Computed values

chloromagnesite (MgCl2), under 1 GPa pressure by BLYP+D3(BJ) (remark: without LO-TO splitting) => highest zone-center phonon 369 cm⁻¹
orthorhombic ZrP2 (Pnma) by revPBE (remark: doubtful: the average over energy may be far from the value at the Fermi level itself, and can even change the other way) => density of states within about 0.4 eV of the Fermi level 0.181 states/eV per atom
monoclinic TiW (P21/m) by rev-vdW-DF2 => lowest optical phonon at the zone centre (negative if imaginary) 128.4 cm⁻¹
orthorhombic Sn2BiTaO6 (Pmm2) by r²SCAN+rVV10 => volume 16.1 Å³ per atom
InAl5Sb6 (P31m) by HSE06@PBE => computed band gap 1.33 eV
BiSbO4 (Cmmm), +1.6% uniaxial strain along [010] by DFT-PBE => lattice constant a 7.199 Å, lattice constant b 7.553 Å, lattice constant c 3.298 Å, density 7.311 g/cm³, mean distance to the nearest neighbour 2.074 Å, shortest distance from Sb to its first shell of neighbours 1.976 Å
rhombohedral ScAlGa2N4 (R3m), +1.6% (0001) biaxial strain, out-of-plane dimension fixed by PET-MAD-S 1.6 (machine-learned potential) => energy relative to the unstrained cell 9.187 meV/atom, mean in-plane stress, positive in tension 9.364 GPa
monoclinic Ta2WMoS8 (Cm), shear strain of +1.5% between the [010] and [100] directions by PBE+D3(BJ) => mean distance to the nearest neighbour 2.420 Å, shortest distance from W to its first shell of neighbours 2.416 Å, longest distance from W to its first shell of neighbours 2.423 Å
monoclinic In2Ga4PAs5 (Pm), +2.4% (001) biaxial strain, out-of-plane dimension fixed by DFT-PBE (remark: doubtful: the gap is so narrow that the bands may be crossed or inverted) => computed smallest direct gap 0.059 eV
MgZnSe2 (Cm), +2.4% uniaxial strain along [001], other dimensions held by DFT-PBEsol => hole mass (harmonic mean over directions) 0.350 m_e, energy relative to the unstrained cell 3.368 meV/atom, uniaxial stress, positive in tension 1.943 GPa
hexagonal In2GaAlO6 (P-6m2), +1.5% (11-20) biaxial strain by SevenNet-l3i5+D3(BJ) (machine-learned potential) => energy relative to the unstrained cell 4.215 meV/atom, mean in-plane stress, positive in tension 3.951 GPa
ZrPtSi (Pnma), +3% biaxial strain in the (001) plane, other dimensions held by MACE-MPA-0 (machine-learned potential) => energy relative to the unstrained cell 35.25 meV/atom, mean in-plane stress, positive in tension 10.21 GPa
rhombohedral AgAsS2 (R-3) by DFT-PBEsol => lattice constant a 13.74 Å, lattice constant c 9.018 Å, density 5.004 g/cm³, mean distance to the nearest neighbour 2.339 Å; vs experiment: a = 13.98, c = 9.12 Å (diffraction), density 4.77 g/cm³ (trechmannite, synthetic, X-ray density)
monoclinic LuLa4Sc3Si4 (C2/m), +0.5% strain applied along the [001] axis by DFT-PBEsol => volume 24.8 Å³ per atom
monoclinic YInGa4Al2N8 (Pm), +2.4% strain applied along the [100] axis by DFT-PBEsol => volume 12.5 Å³ per atom
In5GaSb6 (Cm) by PET-MAD-S 1.6 (machine-learned potential) => volume 33.9 Å³ per atom
TiSiO4 (I-4) by DFT-PBE (remark: doubtful) => hole mass (harmonic mean over directions) 1.676 m_e
SnGeSeTe, freestanding sheet, uniaxial strain εyy = -0.8%, y in-plane and ⊥ shortest lattice vector by DFT (LDA) => lattice constant a 4.161 Å, lattice constant b 4.433 Å, mean distance to the nearest neighbour 2.681 Å, height between the outermost atoms 2.815 Å, shortest distance from Se to its first shell of neighbours 2.660 Å, longest distance from Se to its first shell of neighbours 2.676 Å
monoclinic LiGaSiO4 (C2/m) by DFT (r2SCAN) => electron effective mass 0.43 electron masses
trigonal GaAlSb2 (P3m1) by PET-MAD-S 1.6 (machine-learned potential) (remark: without LO-TO splitting) => highest zone-center phonon 320 cm⁻¹
monoclinic ZrPtS4 (P2/m) by PBE+D3(BJ) => hole mass (harmonic mean over directions) 0.527 m_e
orthorhombic FeCo3 (Pmm2), -3% (010) biaxial strain by DFT (r2SCAN) => magnetic moment 1.98 μB per atom
rhombohedral Mg2SnGeO6 (R3) by r²SCAN0 => computed smallest direct gap 5.580 eV
cubic CrIr3 (Pm-3m) by DFT-PBE => volume 13.9 Å³ per atom